DFT results

crystal & symmetry & case & method & result & experiment \\
\hline
molybdenum oxide (MoO3) & No. 167 & - & r2SCAN & formation energy -1.96 eV/atom & MoO3 (Pnma): formation enthalpy = -745.3 kJ/mol (298 K, Kubaschewski thermochemical tables) \\
Sc-Ir-Zn-Ga compound ScIrZnGa & No. 216 & - & r2SCAN & bulk modulus 158 GPa & - \\
gallium silicide (GaSi2) & No. 53 & - & r2SCAN & magnetic moment 0.00 μB/atom & - \\
YTi4N5 & P21/m & - & r2SCAN & formation energy -1.86 eV/atom & - \\
Sc-Co-Ni compound Sc2Co3Ni5 & No. 160 & - & r2SCAN & density 7.40 g/cm³; energy above competing phases 66 meV/atom; cohesive energy 4.79 eV/atom; states at Fermi level 0.69 per eV per atom & - \\
ScMn3Si & Pnma & - & r2SCAN & volume 15.9 Å³/atom & - \\
Na4Cd2Bi2O & I4/mmm & - & r²SCAN+rVV10 & volume 22.8 Å³/atom & - \\
nickel gallium aluminum arsenide (Ni2GaAl3As2) & No. 160 & no spin & r2SCAN & density 5.05 g/cm³; cohesive energy 3.87 eV/atom; states at Fermi level 0.45 per eV per atom & - \\
chromium niobium selenide (CrNbSe4) & No. 156 & - & r²SCAN+rVV10 & gain of a spin spiral over the lowest collinear order 0.0 meV per magnetic atom; twist of the spin spiral 0 ° per nm; angle from collinear of the spiral's nearest spins that turn 0.00 ° & - \\
titanium chromium aluminum nitride (Ti3CrAl2N2) & No. 194 & - & r2SCAN & largest atomic moment 2.29 μB; magnetisation 0.00 T; size of the spin polarisation at Fermi level 0.00 %; lead of parallel spins over the best other order -27 meV per magnetic atom & - \\
Cr4SeS5 & No. 1 & - & r²SCAN+rVV10 & density 4.27 g/cm³; energy above competing phases 4 meV/atom; cohesive energy 4.32 eV/atom & - \\
Ni-Cu compound NiCu3 & No. 221 & - & r2SCAN & computed band gap 0.00 eV & Cu0.75Ni0.25 (alloy, Fm-3m): band gap = 0 eV (metallic, no gap) \\
RuSi2O6 & No. 14 & - & r2SCAN & formation energy -2.31 eV/atom & - \\
sodium aluminum telluride (NaAlTe2) & No. 23 & - & r2SCAN & density 3.28 g/cm³; energy above competing phases 52 meV/atom; cohesive energy 3.09 eV/atom & - \\
GdZrO4 & P-1 & - & r2SCAN & volume 13.0 Å³/atom & - \\
K3LiGe2Si2 & No. 62 & - & HSE06 & computed least direct gap 1.79 eV; computed band gap with spin-orbit coupling 1.79 eV & - \\